Simulation summary

1. trigonal HfZrCAs in P3m1: RPBE formation energy -0.8 eV per atom
2. ZnSe in P63/mmc: r²SCAN formation energy -0.5 eV per atom; vs observed: ZnSe (F-43m): formation enthalpy = -163 kJ/mol (298 K)
3. hexagonal Mo₂CAl in P6̄m2: r²SCAN formation energy -0.1 eV per atom
4. monoclinic ordered CdTe₀.₇₅Se₀.₂₅ in Cm: PET-OMAD-S (machine-learned potential) formation energy -0.4 eV per atom
5. hexagonal TaW₂N₃ in P6̄2m: GGA-PBEsol formation energy -0.6 eV per atom
6. RbLiO in P4/nmm: r²SCAN (remark: doubtful: it includes the strain energy of another functional's geometry) formation energy -1.5 eV per atom
7. rhombohedral VMo₂B₆ in R3̄m: GGA-PBEsol formation energy -0.5 eV per atom
8. trigonal MgBeSe₂ in P3m1: GGA-PBEsol formation energy -0.9 eV per atom
9. Ta2TiC3 in P-3m1: GGA-PBE formation energy -0.8 eV per atom
10. B2 ScIr in Pm-3m: PET-OMAD-S (machine-learned potential) formation energy -1.0 eV per atom; vs observed: formation enthalpy = -180 kJ/mol (give or take 0.031, by direct synthesis calorimetry)
11. NbVC in P3m1: AM05 (remark: doubtful: it includes the strain energy of another functional's geometry) formation energy -0.5 eV per atom
12. ZrWC in P3m1: GGA-PBEsol formation energy -0.4 eV per atom